How well do first-principles methods describe rock-salt MnO (Fm-3m)?

C44
- calculated, r2SCAN+U: 77.8 GPa
- expt.: 78 GPa (manganosite, single crystal, 298 K)
- expt.: 79 GPa

Lattice thermal conductivity at 300 K
- calculated, r2SCAN+U: 14 W/(m K)
- expt.: 0.1 W/(cm K), or 10 W/(m K) (thermal conductivity, single crystal, 310 K, Verneuil-grown, unannealed)

TO phonon
- calculated, MS2: 222 cm⁻¹
- calculated, LAK: 232 cm⁻¹
- calculated, B3LYP: 220 cm⁻¹
- calculated, HSEsol: 259 cm⁻¹
- calculated, r2SCANh: 255 cm⁻¹
- calculated, revPBE: 161 cm⁻¹
- calculated, BLYP: 141 cm⁻¹
- calculated, SCAN: 245 cm⁻¹
- calculated, r²SCAN: 236 cm⁻¹
- calculated, BEEF-vdW: 178 cm⁻¹
- calculated, HSE: 247 cm⁻¹
- calculated, r2SCAN+D4: 239 cm⁻¹
- calculated, PBE0: 247 cm⁻¹
- calculated, r2SCAN+rVV10: 245 cm⁻¹
- expt.: 268 cm⁻¹ (298 K, infrared absorption)